monoclinic Cd1 O3 Sn1 (space group C2/m) (+0.8% isotropic strain within the (100) plane) was studied in HSE06@PBE, where its theoretical band gap Eg equals 2.24 eV. Measurements on unstrained Cd1 O3 Sn1 (Pnma) find a band gap of 3.0 eV (powder). rutile (TiO2) (biaxially strained by +1.5% in the (001) plane, cell otherwise fixed) was studied in TPSS, where its theoretical band gap Eg equals 2.08 eV. In the lab, unstrained TiO2 (rutile, P42/mnm) shows a band gap of 3.0 eV (direct). Within HSE06, tetragonal Ni1 O6 Sr2 Te1 (space group I4/m) (+1% uniaxial deformation along [001]) (remark: not the ground state) is found to have a theoretical band gap Eg of 3.64 eV. In experiments on unstrained Ni1 O6 Sr2 Te1 (C2/m), the band gap is 3.71 eV (powder, 298 K, diffuse reflectance). Within HSE06, trigonal Al3 As5 Ga3 P1 (space group P3m1) (cell parameters taken from In3Al3PAs5) is found to have a theoretical band gap Eg of 1.32 eV. tetragonal O3 Pb1 V1 (space group P4mm) was studied in PBEsol, where its theoretical band gap Eg equals 0.00 eV. orthorhombic Si1 Ti1 (space group Cmmm) (+3% isotropic strain within the (010) plane) was studied in PBEsol, where its theoretical band gap Eg equals 0.00 eV. Measurements on unstrained Si1 Ti1 (Pnma) find a band gap of 0 eV (metallic, no gap). Within HSE06@PBE, an isolated sheet of Al1 Ga1 In4 S6 (cell parameters taken from In4AlGaSe6) is found to have a theoretical band gap Eg of 2.16 eV. rhombohedral Pt1 Rh1 (space group R-3m) (+1.6% isotropic strain within the (0001) plane) was studied in LDA, where its theoretical band gap Eg equals 0.00 eV. Within LDA (VWN), trigonal Hg1 S2 Zn1 (space group P3m1) (-1.2% isotropic strain within the (0001) plane) is found to have a theoretical band gap Eg of 0.25 eV. monoclinic Na4 O3 Sn1 (space group Cc) was studied in GLLB-SC, where its theoretical band gap Eg equals 4.01 eV. Within HSE06, trigonal Mo1 S3 Se1 W1 (space group P3m1) is found to have a theoretical band gap Eg of 1.20 eV. Within r²SCAN+rVV10, trigonal S3 Se3 Sn2 Ti1 (space group P3m1) (biaxially strained by +2.4% in the (0001) plane, cell otherwise fixed) is found to have a theoretical band gap Eg of 0.51 eV.